Calculated properties

| formula | space group | system | method | remark | result | observed |
|---|---|---|---|---|---|---|
| fluorite-type SnO2 | - | - | PBEsol+D3(BJ) | - | computed minimum direct energy gap 1.799 eV | SnO2 (P42/mnm): band gap 3.6 eV (300 K, optical) |
| KMg4Sb3 (potassium magnesium antimonide) | R-3m, No. 166 | - | evGW0@r2SCAN | - | computed minimum direct energy gap 1.811 eV | - |
| Li-Y-Au-Al compound LiYAuAl | F-43m, No. 216 | - | HSE06 | - | computed minimum direct energy gap 1.396 eV; directionally averaged hole effective mass (harmonic mean) 0.281 m₀ | - |
| WZ InP | - | +0.5% uniaxial strain along [1-100] | HSE06 | - | computed minimum direct energy gap 1.423 eV | InP (P63mc): band gap 1.42 eV (nanostructure, 300 K, photoluminescence) |
| Pb5HgS6 (lead mercury sulfide) | P-3m1, No. 164 | - | HSE06 | - | computed minimum direct energy gap 0.980 eV; directionally averaged hole effective mass (harmonic mean) 0.260 m₀ | - |
| Sr5MgO6 (strontium magnesium oxide) | C2/m, No. 12 | +3% biaxial strain in the (100) plane, other dimensions held | HSE06 | - | computed minimum direct energy gap 4.596 eV | - |
| RbK2LaI6 (rubidium potassium lanthanum iodide) | R3, No. 146 | - | HSE06 | - | computed minimum direct energy gap 4.774 eV | - |
| InGa2Al2P5 (indium gallium aluminum phosphide) | Imm2, No. 44 | - | LDA | - | computed minimum direct energy gap 1.506 eV | - |
| ScAl4N5 (scandium aluminum nitride) | I4/m, No. 87 | - | r2SCAN | - | computed minimum direct energy gap 3.548 eV | Sc0.20Al0.80N (wurtzite, P63mc): band gap 5.4 eV (film, optical absorption) |
| MgBeZn2S4 (magnesium beryllium zinc sulfide) | P3m1, No. 156 | - | r2SCAN | - | computed minimum direct energy gap 3.377 eV | - |
| Ga3ScO6 (gallium scandium oxide) | R-3, No. 148 | - | r2SCAN+D3(BJ) | - | computed minimum direct energy gap 3.499 eV | - |
| In2Al2NP3 | Pmm2, No. 25 | +3% uniaxial strain along [010], other dimensions held | HSE06 | - | computed minimum direct energy gap 0.768 eV; energy difference ΔE with respect to the unstrained lattice 9.447 meV atom⁻¹; applied uniaxial stress (σ > 0 for tension) 4.936 GPa | - |
| MoW3O12 (molybdenum tungsten oxide) | Pm, No. 6 | +1.6% biaxial strain in the (001) plane, other dimensions held | HSE06 | doubtful: two programs disagree under PBEsol | computed minimum direct energy gap 2.411 eV | - |
| Fr2YInI6 (francium yttrium indium iodide) | Fm-3m, No. 225 | - | r2SCAN | - | computed minimum direct energy gap 2.728 eV | - |
| LiSr4B3N6 | Im-3m, No. 229 | - | SOGGA11-X | - | computed minimum direct energy gap 6.008 eV | - |
| zinc-blende BP | F-43m, No. 216 | - | BLYP | - | computed minimum direct energy gap 3.494 eV | BP (F-43m): smallest direct gap 4.25 eV (film, photo- and electroreflectance) |